crystal & symmetry & case & theory & remark & vacuum work function [eV] & experimental value \\
\hline
SnMoS4 (tin molybdenum sulfide) & Cm, no. 8 & free-standing 2D crystal, 2 layers thick & PBE+D3(BJ) & - & 5.90 & - \\
B2 NiAl & Pm-3m & (110) surface, 6.1 Å film & LDA & - & 4.83 & work function 4.81 eV (CsCl structure (B2), (110) face, photoemission low-energy cutoff) \\
tantalum ditelluride & - & free-standing 2D crystal & PBEsol & - & 4.47 & - \\
WMo & - & (100) film, about 8 Å thick, with Ta for the outermost Mo & PBEsol & - & 4.10 & - \\
Hf2TiN3 (hafnium titanium nitride) & Immm, no. 71 & (010) facet, 6.7 Å thick film & PBE & - & 2.40 & - \\
niobium subcarbide & - & film with its surfaces parallel to the (100) planes, thickness of about 11 Å, with substitution of the outermost Nb by Zr & PBEsol & - & 3.30 & - \\
La-Zn compound LaZn2 & Imma, no. 74 & (110) facet, 3.9 Å thick film & PBEsol & - & 3.05 & - \\
Co-Ni-Cu compound CoNiCu & Imm2, no. 44 & (010) facet, 7.2 Å thick film & PBE & - & 4.74 & - \\
InSbSeTe2 & R3m & sheet, 3 layers & revPBE+D3 & doubtful: the k-mesh, or the interpolation on it, may be too coarse & 5.29 & - \\
CrPtTe2 & P-3m1 & (10-10) surface, 10.9 Å film & PBE & - & 4.61 & - \\
Co1 Ge2 Ni1 Si2(11-20) slab & R-3m, no. 166 & 3.9 Å thick film & PBEsol & - & 4.58 & - \\
TaMoN (tantalum molybdenum nitride) & P4/nmm, no. 129 & (100) facet, 7.7 Å thick film & PBE & - & 3.97 & - \\
Cu4Zn & I4/m & (110) surface, 4.1 Å film & rSCAN & - & 4.28 & - \\
B1 La1 N1 Ni1(001) slab & P4/nmm, no. 129 & 14.7 Å thick film & vdW-DF2 & - & 2.04 & - \\
tantalum(IV) sulfide & - & free-standing 2D crystal, +4% in-plane biaxial strain & r2SCAN & - & 6.11 & - \\
AgPd2AuSn2 & P-3m1 & (10-10) surface, 8.0 Å film & LDA & doubtful: the cells may differ in a second way, such as a distortion that only some of them made, so their differences needn't come from the stated change & 4.78 & - \\